Simulation summary

r2SCAN meta-GGA run on Sr5LaV2O7N3 [P21] finished: cell volume per atom = 15.2 A^3/atom
r2SCAN meta-GGA run on Cu11Au7Si2 [C2/m] finished: cell volume per atom = 13.7 A^3/atom
DFT (PBEsol) run on Hf [I-43d] finished: cell volume per atom = 21.5 A^3/atom [experimental value: Hf (P63/mmc): volume 22.38 Å³/atom (diffraction)]
r2SCAN meta-GGA run on Rb3Ag2H4I4F5 [P-42m] finished: cell volume per atom = 24.7 A^3/atom
r²SCAN+rVV10 run on CdSiP2 [P4_12_12] finished: cell volume per atom = 22.0 A^3/atom
r2SCAN meta-GGA run on Hf2Ru5Ga2 [P3m1] finished: cell volume per atom = 15.0 A^3/atom
r²SCAN+rVV10 run on ZnPd(BO3)2 [R-3] finished: cell volume per atom = 9.1 A^3/atom
r²SCAN+rVV10 run on Pb2CdZnBr8 [I-4] finished: cell volume per atom = 30.3 A^3/atom
r²SCAN+rVV10 run on KCuRh2Se4 [R3m] finished: cell volume per atom = 20.5 A^3/atom
r²SCAN+rVV10 run on HfTi3O8 [C222] finished: cell volume per atom = 12.0 A^3/atom
r²SCAN+rVV10 run on NaTa2Sb [P4/nmm] finished: cell volume per atom = 22.8 A^3/atom
r²SCANh run on K15AgN16O16F32 [Cm] finished: cell volume per atom = 15.4 A^3/atom
r2SCAN meta-GGA run on Ba2BiV2O7(PO4) [P21/c] finished: cell volume per atom = 14.8 A^3/atom
r²SCAN+rVV10 run on Mg3TeSe2 [Imm2] finished: cell volume per atom = 28.3 A^3/atom
r2SCAN meta-GGA run on Zr2GeO6 [P2/c] finished: cell volume per atom = 10.8 A^3/atom
r²SCAN+rVV10 run on BaGa2Te2Se2 [Cccm] finished: cell volume per atom = 32.1 A^3/atom